In4GaP4Sb in Imm2, no. 44, 1.5 GPa / evGW0@r2SCAN / computed bandgap: 0.97 eV
KHgInBr6 in P312, no. 149 / DD-PBE0 / computed bandgap: 4.30 eV
Au2SnSb in R-3m, no. 166, (11-20) biaxial strain, ε∥ = +1.5%, ε⊥ = 0 / HSE12s / computed bandgap: 0.00 eV
ordered CsCl0.5Br0.5 in P4/mmm, no. 123 / SCAN+rVV10 / computed bandgap: 5.01 eV
ordered Hf0.5Ti0.5Al3 in P-6m2, no. 187 / hybrid DFT (HSE06) / computed bandgap: 0.00 eV
AlAgSeS in P3m1, no. 156 / hybrid DFT (HSE06) / computed bandgap: 1.89 eV
Pd4Zn2CdSn in P4/mmm, no. 123 / r2SCAN+SOC / computed bandgap: 0.00 eV
CuHgInS3 in P1, no. 1 / hybrid DFT (HSE06) / computed bandgap: 0.71 eV
Ca2AuP in Fm-3m, no. 225 / revM11 / computed bandgap: 4.09 eV
V2MoO8 in Cm, no. 8 / DFT (r2SCAN) (remark: doubtful: two programs disagree under PBEsol) / computed bandgap: 1.40 eV
HfS2 in I4/m, on the lattice of TiS2 / hybrid DFT (HSE06) / computed bandgap: 1.15 eV; vs experiment: unstrained HfS2 (P-3m1): band gap 2.06 eV (20 K, transmittance and thermoreflectance)
SnSe2 in Pa-3, no. 205 / hybrid DFT (HSE06) (remark: doubtful) / computed bandgap: 0.39 eV; vs experiment: SnSe2 (1T layered hexagonal (trigonal), P-3m1): band gap 1.0 eV (optical absorption)
HfGeO4 in Cmmm, no. 65, 10 GPa / hybrid DFT (HSE06) / computed bandgap: 3.59 eV
ZrFe5O3 in P31m, no. 157, in the ZrTi5O3 lattice / hybrid DFT (HSE06) / computed bandgap: 0.00 eV
InSn2Te3 in C2/m, no. 12 / HISS+SOC / computed bandgap: 0.00 eV
wurtzite CdS, -2% [11-20] uniaxial strain / hybrid DFT (HSE06) / computed bandgap: 1.93 eV; vs experiment: unstrained CdS (hexagonal, P63mc): band gap 2.42 eV